{"compound": "K2NaLiTeSe", "space_group": "I212121", "method": "BEEF-vdW", "remark": "doubtful: it includes the strain energy of another functional's geometry", "formation energy from the elements [eV atom⁻¹]": -1.1}
{"compound": "Pd-In compound PdIn", "space_group": "Pm-3m", "method": "MS1", "cell volume per atom [Å3/atom]": 17}
{"compound": "BaScMg", "space_group": "Imma", "method": "MS-PBEl", "remark": "doubtful: it includes the strain energy of another functional's geometry", "formation energy from the elements [eV atom⁻¹]": 0.1}
{"compound": "Ta2TiC3", "space_group": "P4/nmm", "method": "r2SCAN", "mass density [g cm⁻³]": 11.40, "average nearest-neighbour interatomic distance [Å]": 2.169, "cell parameter a [Å]": 3.134, "c [Å]": 13.22, "⟨dNN⟩ (Ti site, 6-fold coordination) [Å]": 2.198}
{"compound": "gamma-GeTe", "space_group": "Pnma", "system": "+3% biaxial strain in the (001) plane", "method": "r2SCAN+rVV10", "cell volume per atom [Å3/atom]": 28, "measured": "unstrained GeTe (Fm-3m): volume 27.27 Å³/atom (diffraction)"}
{"compound": "Ag-Sn compound Ag5Sn2", "space_group": "P4/mmm", "method": "MACE-MPA-0 (machine-learned potential)", "incompressibility [GPa]": 58}
{"compound": "Nb-Ni-Rh-Al compound Nb2Ni3RhAl6", "space_group": "I4mm", "system": "under 10 GPa", "method": "HSE06", "cell volume per atom [Å3/atom]": 13}
{"compound": "ruthenium lead phosphide (RuPb4P4)", "space_group": "P1", "method": "MACE-MPA-0 (machine-learned potential)", "frequency of the lowest Γ-point optical mode (negative values denote imaginary frequencies) [1/cm]": 38.73}